Simulation summary

Within DFT (PBEsol), Th2ZrO6 (space group P-3m1) is found to have an energy of formation of -3.80 eV per atom.
Within PET-OMat-S (machine-learned potential), Mn2Au4Zn3 (space group C2/m) is found to have a bulk modulus of 108 GPa.
Within HSE06+D3, C7H7BrN2S (space group P-1) (at 2 GPa) is found to have a calculated band gap of 4.26 eV.
Within SevenNet-l3i5 (machine-learned potential), Hf2Rh2Zn (space group Immm) is found to have a volume of 17.6 Å³ per atom.
Within DFT (PBEsol), Ti3GaN (space group Cmcm) is found to have a lowest optical phonon at the zone centre (negative if imaginary) of 139.6 cm⁻¹.
FeMg6Ge2 (space group P-62m) ((11-20) biaxial strain, ε∥ = -4.5%, ε⊥ = 0) was studied in r2SCAN meta-GGA, where its net moment equals 0.20 μB per atom.
Within HSE06+D3(BJ), Mo3SSe5 (space group Cm) is found to have a calculated band gap of 1.38 eV.
Within HSE06 hybrid DFT, NiPd2 (space group C2/m) (at a pressure of 16 GPa) is found to have a net moment of 0.58 μB per atom.
Within DFT (PBEsol), TiPt2Al4 (space group R-3m) (+1.5% biaxial strain in the (11-20) plane, other dimensions held) is found to have a net moment of 0.10 μB per atom.
Au3AgIn2 (space group P3m1) was studied in optB88-vdW, where its density of states within about 0.2 eV of the Fermi level equals 0.317 states/eV per atom.
Rb2Cu2TiS4 (space group P42/mcm) (+0.5% equibiaxial strain in (001)) was studied in HSE06 hybrid DFT, where its calculated band gap equals 2.70 eV. In the lab, unstrained Rb2Cu2TiS4 (P42/mcm) shows an optical gap of 2.19 eV (at an unstated temperature, from optical measurements).
AlBr2I (space group C2/m) was studied in r2SCAN+D3(BJ), where its energy of formation equals -1.30 eV per atom.
Within DFT (PBEsol), a freestanding sheet of Sb4S3Se3 (biaxial strain ε∥ = +4%) (remark: doubtful) is found to have an electron affinity of 4.99 eV.
Cu2InAlSe4 (space group Ama2) was studied in PET-OMat-S (machine-learned potential), where its transverse speed of sound in a polycrystal equals 2.097 km/s and its elastic Debye temperature equals 243.5 K.
CSe2 (space group Pbcn) (at a pressure of 4 GPa) was studied in SCAN, where its calculated band gap equals 1.30 eV.
Within DFT-LDA, RhNi4 (space group I4/mmm) is found to have an energy of formation of 0.06 eV per atom.
Zr3CrSe6 (space group R-3) was studied in r2SCAN meta-GGA, where its net moment equals 0.42 μB per atom.
Within DFT (PBEsol), Ba2Sr2Se3Te (space group Pmmm) (+2% biaxial strain in the (001) plane) is found to have a hole mass (harmonic mean over directions) of 0.408 m_e, an energy relative to the unstrained cell of 5.789 meV/atom and a mean in-plane stress, positive in tension of 1.438 GPa.
SnCdTeSe (space group P4/mmm) was studied in PET-OMat-S (machine-learned potential), where its elastic constant C44 equals 15.85 GPa, its Poisson's ratio (Hill average) equals 0.284, its longitudinal speed of sound in a polycrystal equals 3.407 km/s, its transverse speed of sound in a polycrystal equals 1.871 km/s and its elastic Debye temperature equals 203.5 K.
Within r2SCAN+rVV10, In2SnSe3 (space group P21/m) is found to have a volume of 26.1 Å³ per atom.
TaNiGa (space group Cmcm) was studied in DFT (PBEsol), where its energy of formation equals -0.32 eV per atom.
Within HSE06+D3(BJ), SrClI (space group C2/m) is found to have a calculated band gap of 5.46 eV.
C2HCl5 (space group Pnma) (+1.6% uniaxial strain along [001]) was studied in DFT-LDA, where its hole mass (harmonic mean over directions) equals 3.796 m_e.
ScInGaTiO6 (space group R3) was studied in HSE06 hybrid DFT, where its energy of formation equals -2.55 eV per atom.
Within r2SCAN+D4, C4Br6 (space group R-3m) (at a pressure of 4.5 GPa) is found to have a hole mass (harmonic mean over directions) of 0.922 m_e.
Within PET-MAD-S 1.6 (machine-learned potential), Mg3Zn3SeTe5 (space group P3m1) is found to have a volume of 30.0 Å³ per atom.
Co2AuSn (space group P4/mmm) was studied in LDA (VWN), where its density of states within about 0.2 eV of the Fermi level equals 0.914 states/eV per atom, its mean Fermi velocity equals 1.887 10⁵ m/s, its spin polarisation near the Fermi level equals -65.63 % and its largest spin moment on one atom equals 0.616 μB.
Within DFT (PBEsol), Mg2ZnO3 (space group P-3m1) is found to have a calculated smallest direct gap of 3.128 eV.
ScNi4Li (space group F-43m) (on the lattice of ScNi4Cu) was studied in DFT (PBEsol), where its calculated band gap equals 0.00 eV.
Within HSE06 hybrid DFT, C5RuSe5 (space group C2/c) (at a pressure of 4 GPa) is found to have a calculated smallest direct gap of 1.441 eV and a hole mass (harmonic mean over directions) of 0.873 m_e.
Sr2CuN2O8 (space group C2/m) was studied in r2SCAN meta-GGA, where its volume equals 12.9 Å³ per atom.
Within DFT (PBEsol), Sc5Co (space group C2/m) (-1% equibiaxial strain in (001)) is found to have a density of states within about 0.2 eV of the Fermi level of 1.320 states/eV per atom, an energy relative to the unstrained cell of 1.949 meV/atom and a mean in-plane stress, positive in tension of -1.379 GPa.